Calculated properties

| crystal | space group | case | functional | result | expt. |
|---|---|---|---|---|---|
| Mo₃Ta₂W₄ | P4/nmm | - | r2SCAN meta-GGA | magnetic moment per atom 0.00 μ_B/atom | - |
| Cs₃LaS₆SnTh (112̄0) | P6₃22 | - | r²SCAN+rVV10 | E_surf 0.51 J/m² | - |
| GaGe3As4 | P4332 | - | r²SCAN+rVV10 | shear modulus of elasticity 25 GPa; Young's modulus 61 GPa | - |
| BeCa₂Sb₂ | I4̄2d | - | r²SCANh | formation energy -0.92 eV atom⁻¹ | - |
| HN₂Ta | R3m | - | HSE06 hybrid DFT | calculated Eg 2.90 eV | - |
| MnO₆Sr₂Ta | I4/m | - | r2SCAN meta-GGA | shear modulus of elasticity 82 GPa; Young's modulus 211 GPa | - |
| GeO₆Sr₂V | I4/mmm | - | r²SCANh | formation energy -2.77 eV atom⁻¹ | - |
| monoclinic O₂W | - | - | r²SCAN+U | incompressibility 238 GPa | - |
| IrO₃ | R3̄c | - | r2SCAN meta-GGA | shear modulus of elasticity 103 GPa; Young's modulus 244 GPa | - |
| FN₃O₂S | Cc | - | r²SCAN+rVV10 | magnetic moment per atom 0.00 μ_B/atom | - |
| Al₃HgIr₂ | P4/nmm | - | r2SCAN meta-GGA | V/N 15.6 Å^3/atom | - |
| In₅O₁₈Sc₃Sn₂Zn₂ | P3 | - | G0W0 with spin-orbit coupling | calculated Eg 4.13 eV | - |
| Os₂ReRu | Cmcm | - | r2SCAN meta-GGA | magnetic moment per atom 0.00 μ_B/atom | - |
| Bi₄HPd₃₀Y₆ | P6̄m2 | no spin | r2SCAN meta-GGA | calculated density 10.97 g cm⁻³; cohesive energy per atom 4.50 eV atom⁻¹; total DOS at the Fermi energy 0.246 per eV per atom | - |
| Cs₂N₂O₂Sc₃ (001) | P2₁/m | - | r²SCAN+rVV10 | E_surf 0.07 J/m² | - |
| Sc2CuSi | Amm2 | compare: mixture | LDA against the same mixture relaxed again | LDA energy relative to the mixture of competing phases 55 meV per atom | - |
| BiPbV₄₆ | P4/mmm | - | DFT (PBEsol) | shear modulus of elasticity 39 GPa; Young's modulus 110 GPa | - |
| Ge₇O₂₇Si₅Sr₃ | P1 | - | HSE06 hybrid DFT | formation energy -2.38 eV atom⁻¹ | - |
| Zr2TeO6 | P21/c | - | TASK | calculated Eg 4.15 eV | - |
| N₄Pb₂ScZr₄ | P3̄m1 | no spin | r2SCAN meta-GGA | V/N 16.4 Å^3/atom | - |
| Cr2SnF8 | P2/c | - | r2SCAN meta-GGA | formation energy -2.91 eV atom⁻¹ | - |
| delafossite CuAlO2 | R-3m | - | r2SCAN meta-GGA | r2SCAN high-frequency relative permittivity 5.25 | electronic permittivity 5.1 (single crystal, in the basal plane, fit to refractive-index dispersion from interference fringes) |
| BaCu₂S₃SeSn | Ama2 | - | r2SCAN meta-GGA | formation energy -0.94 eV atom⁻¹ | - |
| ordered Mg₀.₅Zn₀.₅Te (113) | P4̄m2 | - | r2SCAN meta-GGA | E_surf 0.45 J/m² | - |